First-principles data

When Hg3Sn2Se5 (space group I4/mmm) (with the lattice vectors of Pb3Sn2Se5) is calculated with DFT (PBEsol), the calculated energy gap is 0.0 eV.
When octasulfur monoxide (space group Pca21) (at a pressure of 2 GPa) is calculated with HSE06+D3(BJ), the calculated energy gap is 3.1 eV.
When Zn3PbCd6S2Te8 (space group P1) is calculated with PBE0, the calculated energy gap is 2.0 eV.
When Na2WBr6 (space group Fm-3m) is calculated with hybrid DFT (HSE06), the calculated energy gap is 0.0 eV.
When AlIn2GaP3Sb (space group Pm) (+1.6% biaxial strain in the (001) plane) is calculated with B3LYP, the calculated energy gap is 1.5 eV.
When copper germanium sulfide (space group Cm) (atomic ordering with Imm2 symmetry) is calculated with AM05, the calculated energy gap is 0.0 eV. In experiments on Cu2GeS3 (Cc), the band gap is 1.59 eV (exciton photoluminescence).
When Ta2RuPt (space group Cmmm) (with the lattice vectors of V2RuPt) is calculated with DFT (PBEsol), the calculated energy gap is 0.0 eV.
When zinc germanium arsenide (space group Pmm2) is calculated with hybrid DFT (HSE06), the calculated energy gap is 0.2 eV. As measured, ZnGeAs2 (chalcopyrite, I-42d) has a band gap of 1.15 eV (at Γ).
We ran HSE06@PBE on In2TaNbO8 (space group P2) (+2.4% (010) biaxial strain, out-of-plane dimension fixed) and found that its calculated energy gap is 5.0 eV.
When C8H6N2O2Se4 (space group P-1) is calculated with HSE06+D3(BJ), the calculated energy gap is 1.3 eV.
When C4H12Sn (space group Pnma) is calculated with HISS, the calculated energy gap is 6.8 eV.
When lithium metasilicate (space group Cmc21) (uniaxial strain ∥ [010]: +3.6%) is calculated with DFT-LDA, the calculated energy gap is 5.2 eV.
We ran DFT (PBEsol) on B2Se3 (space group P3121) and found that its calculated energy gap is 1.5 eV.
We ran DFT (r2SCAN) on TaNb3P8 (space group P1) and found that its calculated energy gap is 0.0 eV.
When FeCo3B4 (space group Pm) (uniaxial strain ∥ [010]: -1.5%) is calculated with OFR2, the calculated energy gap is 0.0 eV.
When Co2NiIr2Al5 (space group P-1) is calculated with hybrid DFT (HSE06), the calculated energy gap is 0.0 eV.
We ran GW (G0W0 from r2SCAN) on C6H4S4 (space group P-1) (at a pressure of 1.5 GPa) and found that its calculated energy gap is 3.3 eV.
We ran DFT (r2SCAN) on geikielite (MgTiO3) (space group R-3) (R-3 order with 25% unlike pairs) and found that its calculated energy gap is 4.0 eV. In experiments on MgTiO3 (R-3), the band gap is 3.7 eV (298 K).
When Ba3SrNb2O9 (space group P63/mmc) (biaxial ε_∥ = +3%, (0001) plane) is calculated with PBE0@PBE, the calculated energy gap is 5.8 eV.
We ran HSE06+D3(BJ) on C3H6Te (space group P21/c) and found that its calculated energy gap is 1.6 eV.
We ran MS0 on Ti5Co4Ag (space group P4/mmm) (+1.5% uniaxial strain along [110]) and found that its calculated energy gap is 0.0 eV.
We ran HSEsol on HfMo6P4 (space group P-6m2) and found that its calculated energy gap is 0.0 eV.
When In8As7Sb (space group I-42m) is calculated with DFT (r2SCAN), the calculated energy gap is 0.0 eV.
We ran DFT (PBEsol) on Ta3W2Mo3 (space group Imm2) (biaxial ε_∥ = +1%, (010) plane) and found that its calculated energy gap is 0.0 eV.
We ran HSE06@PBE on Mg2SnGeO4 (space group Cm) and found that its calculated energy gap is 2.8 eV.
When zinc zirconate (space group R3c) is calculated with hybrid DFT (HSE06), the calculated energy gap is 5.5 eV.
We ran r2SCAN+D3(BJ) on VPtSe3Te (space group Pm) and found that its calculated energy gap is 0.0 eV.
We ran EV93 on InMn2Rh3 (space group P4/mmm) (uniaxial strain ∥ [001]: -1.6%) and found that its calculated energy gap is 0.0 eV.
We ran DFT-LDA on Na2BaNb2O7 (space group I4/mmm) and found that its calculated energy gap is 1.5 eV.
When β′-MoO3 (space group P21/c) is calculated with DFT (r2SCAN), the calculated energy gap is 1.9 eV. In experiments on MoO3 (orthorhombic alpha-MoO3, Pnma), the band gap is 3.2 eV.
We ran rSCAN on YHfTaO6 (space group P-31c) and found that its calculated energy gap is 4.7 eV.
We ran SCAN on alpha-tellurium dioxide and found that its calculated energy gap is 3.3 eV. As measured, it has an optical gap of 3.5 eV.